Computed values

Experimentally, MgSe (zincblende, F-43m) has a band gap of 4.0 eV. We ran GW (G0W0@PBE) on rock-salt MgSe (Fm-3m) and found that its calculated smallest direct gap is 3.710 eV.
When Co2NiRu3 (P4/mmm) is calculated with r²SCAN (remark: doubtful: it includes the strain energy of another functional's geometry), the formation energy is 0.3 eV per atom.
We ran GGA-PBEsol on CaPtO3 (Cmcm) and found that its formation energy is -1.7 eV per atom.
When SSe5 (P1) (-2% uniaxial deformation along [001]) is calculated with rev-vdW-DF2, the volume is 25 Å³ per atom.
We ran GW (G0W0@PBE) on Ge2NaO6Y (P4/mmm) (pressurized to 4 GPa) and found that its calculated band gap is 3.3 eV.
Experimentally, Al2Pt (Fm-3m) has a volume of 17.20 Å³/atom (diffraction). When Al2Pt (P-3m1) is calculated with GGA-PBEsol, the volume is 15 Å³ per atom.
We ran HSE on SnSi3O8 (C2/m) (at 3 GPa) and found that its calculated smallest direct gap is 5.464 eV.
We ran r²SCAN on AgLi3 (Fm-3m) ((001)-plane biaxial strain: +0.8%) and found that its volume is 17 Å³ per atom.
We ran r²SCAN on Li2Na6Ni5O10 (Cm) and found that its calculated gap between filled and empty bands at the mesh's k-points, which can be wider than the band gap (0 if under 0.1 eV) is 0.20 eV.
When MgScS2I (I-4m2) (+0.75% biaxial strain in the (001) plane) is calculated with r²SCAN, the volume is 27 Å³ per atom.
When CoRu (R-3m) is calculated with SevenNet-l3i5 (machine-learned potential) (remark: not the ground state), the energy relative to the Pm structure is 14.37 meV/atom.
When BaO3Ta (Pm-3m) is calculated with GGA-PBE, the lattice constant a is 4.123 Å, the density is 8.675 g/cm³ and the mean distance to the nearest neighbour is 2.233 Å.